With LDA, we obtain for orthorhombic TaNbP₂ (space group Pmm2) (-0.5% uniaxial strain along [100]) a calculated band gap Eg of 0.00 eV.
With LAK, we obtain for α-AgF2 (space group Pbca) (-2% uniaxial strain along [100]) a calculated band gap Eg of 0.00 eV. In experiments on unstrained AgF2 (alpha-AgF2, Pbca), the band gap is 2.2 eV (ceramic, spectroscopic ellipsometry).